Calculated properties

compound; symmetry; case; functional; remark; result; observed
ordered Si3.5Ge1.5C2; Imm2; (001)-plane biaxial strain: -1.2%; MACE-MPA-0 (machine-learned potential); -; "energy relative to the unstrained cell 1.894 meV/atom; mean in-plane stress, positive in tension -1.814 GPa"; -
GaInO3; R3c; -; DFT-PBEsol; -; hole mass (harmonic mean over directions) 1.506 m_e; -
VSSe; -; freestanding sheet, strained +0.5% along both in-plane axes; PET-OMat-S (machine-learned potential); -; lowest optical phonon at the zone centre (negative if imaginary) 154.0 cm⁻¹; -
Ta2AgLaO7; I-4m2; -; DFT-PBEsol; -; formation energy -2.7 eV/atom; -
Zr2Al3C4; P63/mmc; +3% shear strain between [0001] and [11-20]; DFT-PBEsol; -; "density of states within about 0.4 eV of the Fermi level 0.112 states/eV per atom; energy relative to the unstrained cell 5.701 meV/atom; shear stress 5.143 GPa"; -
Mn3CaTe4; P-3m1; -; DFT-PBE; not the ground state; formation energy -0.4 eV/atom; -
spinel CdCr2S4; Fd-3m; -; SevenNet-l3i5 (machine-learned potential); -; volume 20 Å³/atom; volume = 19.05 Å³/atom (diffraction)
B2 ScPt; Pm-3m; -; DFT-PBE; -; volume 18 Å³/atom; volume = 17.48 Å³/atom (diffraction)
AlGaIn2O6; P-6m2; (11-20)-plane biaxial strain: -1.5%; DFT-PBE; doubtful; hole mass (harmonic mean over directions) 1.814 m_e; -
AlGa3P3As; Cm; -; DFT-PBEsol; -; hole mass (harmonic mean over directions) 0.199 m_e; -
BeTe; F-43m; -; SCAN; -; volume 22 Å³/atom; -
YLaO3; P3m1; -; SevenNet-0 (machine-learned potential); -; formation energy -3.5 eV/atom; -
MoWSSe3; P3m1; -3% uniaxial strain along [0001]; rev-vdW-DF2; -; "hole mass (harmonic mean over directions) 0.775 m_e; energy relative to the unstrained cell 3.653 meV/atom; uniaxial stress, positive in tension -1.968 GPa"; -
Nb4TaZrN6; P3m1; +1.5% biaxial strain parallel to (0001), zero out-of-plane strain; DFT-PBEsol; -; "density of states within about 0.4 eV of the Fermi level 0.265 states/eV per atom; energy relative to the unstrained cell 11.23 meV/atom; mean in-plane stress, positive in tension 11.38 GPa"; -
ScLiN2Cl2; P21/c; -; PET-MAD-S 1.6 (machine-learned potential); -; volume 20 Å³/atom; -
WZrTe8; P422; (001)-plane biaxial strain: +1.2%; DFT-PBEsol; -; "lattice constant a 6.540 Å; lattice constant c 6.833 Å; density 7.363 g/cm³; mean distance to the nearest neighbour 2.840 Å; shortest distance from W to its first shell of neighbours 2.828 Å; longest distance from W to its first shell of neighbours 2.828 Å"; -